First-principles data

CuS [P4<sub>2</sub>/mmc, #131] (+0.8% [100] uniaxial strain) was studied in optB88-vdW, where its computed band gap equals 0.00 eV. Mn<sub>4</sub>TaSc [P-6m2, #187] was studied in PET-OMat-S (machine-learned potential), where its formation energy equals -0.22 eV/atom. Within CHGNet 0.3.0 (machine-learned potential), NbAs [I4<sub>1</sub>md, #109] is found to have a volume of 17.9 Å³/atom. Experimentally, it has a volume of 17.39 Å³/atom (diffraction). Within HSE06@PBE, B<sub>5</sub>AlN<sub>6</sub> [R3, #146] is found to have a computed smallest direct gap of 7.063 eV. Within PBE+D3(BJ), HfSeTe [P2/m] (+2.4% uniaxial strain along [100], other dimensions held) is found to have a mean distance to the nearest neighbour of 2.738 Å, a shortest distance from Te to its first shell of neighbours of 2.871 Å and a longest distance from Te to its first shell of neighbours of 2.873 Å. Within MACE-MPA-0 (machine-learned potential), Al<sub>2</sub>CS [P3m1, #156] is found to have a lowest optical phonon at the zone centre (negative if imaginary) of 154.4 cm⁻¹. VHfN<sub>2</sub> [P4/mmm, #123] (with the lattice vectors of HfNbN<sub>2</sub>) was studied in DFT (r2SCAN), where its computed band gap equals 0.00 eV. Within CHGNet 0.3.0 (machine-learned potential), hcp Zr (shear strain of +1.12% between the [0001] and [1-100] directions) (remark: without LO-TO splitting) is found to have a highest zone-center phonon frequency of 117 cm-1. AlGa<sub>3</sub>In<sub>3</sub>Sb<sub>7</sub> [R3m, #160] (-1% [0001] uniaxial strain) was studied in CHGNet 0.3.0 (machine-learned potential), where its energy relative to the unstrained cell equals 0.175 meV/atom and its uniaxial stress, positive in tension equals -0.171 GPa. Within DFT (PBE), Ga<sub>2</sub>InScO<sub>6</sub> [R3, #146] (uniaxial strain ∥ [1-100]: -3.6%, transverse dimensions constant) is found to have a mean electron effective mass of 0.32 m_e. Ni<sub>3</sub>PdGe<sub>2</sub>Si<sub>2</sub> [Pm, #6] ((010) in-plane biaxial strain of +0.75%) was studied in AM05, where its computed band gap equals 0.00 eV. Si2C3 [I-4m2] (+1.2% uniaxial strain along [001]) was studied in LAK, where its mean electron effective mass equals 0.39 m_e. Cr<sub>2</sub>NaKSe<sub>4</sub> [C2/m, #12] (FM) was studied in vdW-DF-cx, where its net magnetic moment equals 0.75 μB/atom. AlV<sub>6</sub>Sb [Pm-3, #200] ((111) in-plane biaxial strain of +3%) was studied in DFT (PBE), where its volume equals 14.8 Å³/atom. Within DFT (PBEsol), Y3Ni6Si2 [Im-3m] is found to have a computed band gap of 0.00 eV. Within GFN1-xTB (tight binding), InAlPAs [R3m] (+6.75% shear strain between [1-100] and [0001]) is found to have an energy relative to the unstrained cell of 5.181 meV/atom and a shear stress of 1.083 GPa. Within rev-vdW-DF2, Sn<sub>3</sub>VS<sub>7</sub>Se [P3m1, #156] ((0001) in-plane biaxial strain of -1%) is found to have a strain normal to the (0001) plane of 0.969 %. Within DFT (PBE), Al<sub>2</sub>LuLaO<sub>6</sub> [R32, #155] ((0001) in-plane biaxial strain of +2.4%) is found to have a hole mass (harmonic mean over directions) of 0.922 m_e, an energy relative to the unstrained cell of 16.00 meV/atom and a mean in-plane stress, positive in tension of 9.933 GPa. Within DFT (PBE), LiGaF4 [R-3m] is found to have a density of 4.006 g/cm³, a mean distance to the nearest neighbour of 2.018 Å, a lattice constant a of 3.693 Å, a lattice constant c of 16.07 Å and a mean distance from the Ga site to its 8 nearest neighbours of 2.103 Å. Within revTPSS, In<sub>2</sub>GaAlSb<sub>4</sub> [P-4m2] (remark: doubtful: it includes the strain energy of another functional's geometry) is found to have a formation energy of -0.05 eV/atom. AlLaO<sub>3</sub> [I4/mcm, #140] (-1% [001] uniaxial strain) was studied in DFT (PBE), where its mean transverse strain equals 0.293 %. Within DFT (PBEsol), Al<sub>2</sub>S<sub>3</sub> [Cc, #9] (with the lattice vectors of Al<sub>2</sub>Se<sub>3</sub>) is found to have a hole mass (harmonic mean over directions) of 1.875 m_e. GeBiSbTe₄ [R3m, No. 160] (+1.6% uniaxial strain along [1-100]) was studied in DFT-LDA, where its energy relative to the unstrained cell equals 1.049 meV/atom and its uniaxial stress, positive in tension equals 0.633 GPa. Within PBE+D3(BJ), PbCuPF [P4/mmm] is found to have a density of states within about 0.2 eV of the Fermi level of 0.198 states/eV per atom and a mean Fermi velocity of 10.25 10⁵ m/s.